At the r2SCAN level, CaAgSb in P63mc shows a V/N of 25.1 Å³ per atom. When CaAgSb (Pnma) is measured, the volume is 24.75 Å³/atom (diffraction).
According to LDA, HfVAl2 in P4/mmm has a V/N of 15.5 Å³ per atom.
According to SevenNet-l3i5 (machine-learned potential), KB2AsO6 in R-3 has a V/N of 11.9 Å³ per atom.
According to HSE06, NbMnCoGa in F-43m has a V/N of 12.7 Å³ per atom.
At the PBEsol level, Ta2MoN3 in R32 (-1% axial strain in the [0001] direction) shows a V/N of 10.3 Å³ per atom.
At the HSE06 level, HfAuAl in P6_3/mmc shows a V/N of 17.9 Å³ per atom.
At the HSE06 level, MgPb2ZnSe4 in P-42m shows a V/N of 31.7 Å³ per atom.
At the HSE06 level, La2Ge2Se in R-3m (at a pressure of 8 GPa) shows a V/N of 23.5 Å³ per atom.